Computed values

Formula; Space group; Case; Theory; Volume [Å³ per atom]; expt.
linzhiite (iron disilicide); -; -1% axial strain in the [001] direction; LAK; 12.3; unstrained FeSi2 (P4/mmm): volume = 12.88 Å³/atom (diffraction)
AuCd2GaO4; I-42m; -; HSE06; 15.0; -
rhombohedral rubidium azide (RbN3); R-3m, No. 166; -; PET-OMAD-S (machine-learned potential); 23.1; -
tetragonal strontium molybdate (SrMoO4); P4/nbm, No. 125; -; PBEsol; 14.3; SrMoO4 (I41/a): volume = 14.55 Å³/atom (diffraction)
orthorhombic iodine monofluoride (IF); Cmcm, No. 63; -; rVV10; 27.4; -
monoclinic LaHS2; P21/m, No. 11; -; PBEsol+D3; 21.0; -
rhombohedral RhInF6; R-3, No. 148; -; WC; 13.3; -
CaCuO2; P4/mmm; +1.5% uniaxial strain along [110]; LDA; 11.1; -
tetragonal Hg2CuBSe4; I-4, No. 82; -; HSE06; 22.5; -
monoclinic TeSe2; C2/m, No. 12; (100) biaxial strain, ε = -3%; r2SCAN+D3(BJ); 30.4; -
rhombohedral NaGeP; R3m, No. 160; -; vdW-DF; 23.5; -
epsilon-titanium monoxide; -; -; PBEsol; 10.1; TiO (Fm-3m): volume = 9.89 Å³/atom (diffraction)
tetragonal Ni2YSi2; I4/mmm, No. 139; (110) biaxial strain, ε = -1%; r²SCAN; 14.6; unstrained Ni2YSi2 (I4/mmm): volume = 14.97 Å³/atom (diffraction)
monoclinic In4TeSe2S; Pm, No. 6; -; MACE-MPA-0+D3(BJ) (machine-learned potential); 30.8; -
orthorhombic NbTi2Ge2Si4; C222, No. 21; -; revTPSS; 14.4; -
orthorhombic MoRuNb2; Pmmm, No. 47; -; vdW-DF2; 17.4; -
trigonal WMoZrO8; P3m1, No. 156; -; vdW-DF-cx+U; 16.3; -
monoclinic TiZr2Y3N6; C2/m, No. 12; -; PBEsol; 12.4; -
tetragonal Ag4Rh; I4/m, No. 87; -2.4% axial strain in the [001] direction; MS0; 16.1; -
tetragonal Bi2Cu2O2SSe; P4mm, No. 99; -; HSE06+D3(BJ); 15.8; -
Li2Tl2STe2Se; C2; -; optB88-vdW; 30.3; -
Ca6ZrSe8; Fm-3m; at 1 GPa; PET-OMat-S+D3(BJ) (machine-learned potential); 25.8; -
monoclinic nickel tantalate (NiTa2O6); C2/m, No. 12; -; PET-OMat-S (machine-learned potential); 12.5; NiTa2O6 (P42/mnm): volume = 11.33 Å³/atom (diffraction)
trigonal diarsenic trioxide (As2O3); P31c, No. 159; at 7.5 GPa; r²SCAN; 12.4; As2O3 (P21/c) at ambient pressure: volume = 16.25 Å³/atom (100 K, diffraction)
rhombohedral Zn2HgBeS4; R3m, No. 160; -0.75% axial strain in the [1-100] direction; r²SCAN; 19.6; -
Ag2LaSi2; P4/mmm; -; LDA; 18.7; Ag2LaSi2 (I4/mmm): volume = 19.63 Å³/atom (diffraction)
B20 RuGe; P213; +1.5% biaxial strain in the (111) plane; r²SCAN; 14.6; -
Ba3Lu2S6; I4/mmm; -; LDA; 27.4; -
tetragonal Cu3Pt2Mo3; P-4m2, No. 115; -; WC; 14.0; -
tetragonal CaPbF4; P4/mmm, No. 123; -; PET-MAD-S 1.6+D3(BJ) (machine-learned potential); 15.3; -
cubic In2Pt6N; Fm-3m, No. 225; -; AM05; 15.2; -
tetragonal K2Cs2OAt2; I4/mmm, No. 139; -; HSE06; 43.1; -